Simulation summary

LaSe2 (C2/m), As substituting for Se (4-fold site), 1 in 20; HSE06 (remark: doubtful); computed widest DOS gap near the Fermi level EF: 0.786 eV [measured: LaSe2 (P21/c): band gap 1.06 eV (film, optical transmission)]
orthorhombic Sn2InAu4(010) slab (Pbam), 5.2 Å film; LDA; E_vac − EF: 4.35 eV